Crystal  Space group  Case  experiment  Functional  Remark  Computed minimum vertical band gap [eV]
orthorhombic Ba$_{2}$SrHfTi$_{2}$O$_{9}$  Cmmm  +1% equibiaxial strain in (001)  -  GGA-PBE  -  2.186
orthorhombic In$_{2}$Ga$_{2}$AlN$_{5}$  Imm2  +2% equibiaxial strain in (001)  -  HSE06@PBE  -  1.956
CaPbHf2O6  Pmm2  -  -  GGA-PBEsol  -  3.219
tetragonal YSiGeNbSe$_{8}$  I-4m2  -  -  RPBE  doubtful: the gap is so narrow that the bands may be crossed or inverted  0.261
monoclinic BaSrHfZrO$_{6}$  P2/m  external pressure of 2 GPa  -  SCAN  -  4.117
monoclinic GeSn$_{3}$O$_{4}$  Cm  external pressure of 2 GPa  -  HSE06@PBE  -  2.400
orthorhombic SrCaZr$_{2}$O$_{6}$  Imm2  external pressure of 10 GPa  -  PBE0@PBE  -  6.504
orthorhombic BaTiO$_{3}$  -  +1.5% axial strain in the [010] direction  unstrained BaTiO3 (tetragonal, P4mm): smallest direct gap 3.05 eV (single crystal, 298 K, from k^2 extrapolation, optical absorption edge)  GW (G₀W₀@PBE)  -  4.345
tetragonal KMgAs  P4/nmm  -  -  GGA-PBEsol  -  1.263
tetragonal Na$_{3}$NbO$_{8}$  I-42m  -  -  GGA-PBEsol  -  2.625
rhombohedral MgGeN$_{2}$  R3m  -1% equibiaxial strain in (0001)  MgGeN2 (Pna21): band gap 4.28 eV (film, optical transmittance)  GW (G₀W₀@PBE)  -  1.229
GaN  -  -1.5% equibiaxial strain in (11-20)  unstrained GaN (wurtzite, P63mc): band gap 3.5 eV  GW (G₀W₀@PBE)  -  2.821
orthorhombic BN  Fmm2  external pressure of 2 GPa  BN (hexagonal (h-BN), P63/mmc): smallest direct gap 6.4 eV (film, 300 K, photocurrent spectroscopy)  HSE06 hybrid DFT  -  5.889
trigonal GaAl$_{5}$N$_{6}$  P31m  +2% equibiaxial strain in (11-20)  -  HSE06@PBE  -  4.652
AgHgAsTe3  Cc  -  -  PBE0@PBE  -  2.092
rutile SnO$_{2}$  P4$_{2}$/mnm  +1% equibiaxial strain in (001)  unstrained SnO2 (rutile, P42/mnm): band gap 3.8 eV (powder, UV-vis-NIR diffuse reflectance)  GW (G₀W₀@PBE)  -  1.642